First-principles data

ZnZr$_{2}$N in P6$_{3}$/mmc by GGA-PBEsol → atomic volume 15.9 Å³/atom
NaBiF4 in P4/mmm by SCAN → atomic volume 14.0 Å³/atom
β-BeO by r²SCAN → atomic volume 7.1 Å³/atom [experimental value: volume 6.97 Å³/atom (diffraction)]
Sb$_{3}$AsS$_{2}$Se$_{4}$ in Cm by r2SCAN+rVV10+SOC → atomic volume 25.6 Å³/atom
Pd$_{2}$Ta in C2/m by GGA-PBEsol → atomic volume 15.3 Å³/atom [experimental value: Pd2Ta (Immm): volume 15.36 Å³/atom (diffraction)]
YNiSe in Amm2 by GGA-PBEsol → atomic volume 17.5 Å³/atom
BiIr4Sb3P4 in P1 by HSE → atomic volume 18.6 Å³/atom
Pt, (111)-plane biaxial strain: +1.5% by r²SCAN → atomic volume 15.5 Å³/atom [experimental value: unstrained Pt (Fm-3m): volume 15.09 Å³/atom (diffraction)]
NbAsP in C2/m by WC → atomic volume 17.1 Å³/atom
Rh$_{3}$LuB$_{2}$ in P6/mmm by SOGGA → atomic volume 12.6 Å³/atom
SrH$_{2}$SnO$_{2}$BrCl in Cm by r²SCAN → atomic volume 18.4 Å³/atom
Ru$_{2}$Sc$_{3}$Mg in P4/mmm by vdW-DF2 → atomic volume 19.8 Å³/atom
PdYP in P6$_{3}$/mmc, (0001)-plane biaxial strain: +3% by vdW-DF2 → atomic volume 21.3 Å³/atom
Mg$_{3}$AuPt$_{2}$ in P4/mmm, at 3 gigapascals by r²SCAN → atomic volume 15.7 Å³/atom
ordered Zn$_{0.5}$Cd$_{0.5}$Se$_{0.25}$Te$_{0.75}$ in Amm2 by PET-MAD-S 1.6 (machine-learned potential) → atomic volume 30.2 Å³/atom
ordered Ga$_{0.2}$Sc$_{0.4}$Al$_{0.4}$N in C2 by GGA-PBEsol → atomic volume 12.1 Å³/atom